Simulation summary

Calculations on V₂PdLi (P4/mmm) with HSE06 yield a density of states within about 0.2 eV of the Fermi level of 0.588 states/eV per atom.

With vdW-DF-cx, we obtain for V₃RhPt₄ (Amm2) (P = 4 GPa) a density of states within about 0.2 eV of the Fermi level of 1.018 states/eV per atom.

Calculations on BaSrSi₄ (P2/m) with r2SCAN yield a density of states within about 0.2 eV of the Fermi level of 0.192 states/eV per atom.

With PBEsol, we obtain for MnFe3In4 (P4/mmm) (remark: doubtful) a density of states within about 0.2 eV of the Fermi level of 1.223 states/eV per atom, a magnetocrystalline anisotropy (positive for an easy axis) of -0.252 meV/atom and a magnetocrystalline anisotropy per volume (positive for an easy axis) of -2.546 MJ/m³.

Experimentally, unstrained Fe3Ge (hexagonal kagome, Mn3Sn type, P63/mmc) has an ordered moment of 2 μB (for Fe). Calculations on D019 Fe₃Ge (P6₃/mmc) (+2.4% axial strain in the [0001] direction) with LDA yield a density of states within about 0.2 eV of the Fermi level of 0.988 states/eV per atom, a spin polarisation near the Fermi level of -16.55 % and a largest spin moment on one atom of 1.988 μB.

Calculations on Lu₄ZrAg₅ (P4/mmm) ([001]–[110] shear strain: +1.8%) with r2SCAN yield a density of states within about 0.2 eV of the Fermi level of 0.755 states/eV per atom, an energy relative to the unstrained cell of 0.866 meV/atom and a shear stress of 0.736 GPa.

Calculations on La₃Cu (Imm2) with LDA yield a density of states within about 0.2 eV of the Fermi level of 1.216 states/eV per atom and a mean Fermi velocity of 2.552 10⁵ m/s.

With LDA (VWN), we obtain for Zr₄CuZnGa₂ (R3̄m) a density of states within about 0.2 eV of the Fermi level of 0.774 states/eV per atom.

Calculations on AlW₈ (I4/mmm) with PBEsol yield a density of states within about 0.2 eV of the Fermi level of 0.532 states/eV per atom.

With r2SCAN, we obtain for Hf₂PdC (Cmcm) a density of states within about 0.2 eV of the Fermi level of 0.518 states/eV per atom.

Calculations on Mo4GaGeC2 (P-6m2) with LDA yield a density of states within about 0.2 eV of the Fermi level of 0.531 states/eV per atom.

With SCAN+rVV10, we obtain for Ba₂CaTcO₆ (I4/m) a density of states within about 0.2 eV of the Fermi level of 0.541 states/eV per atom.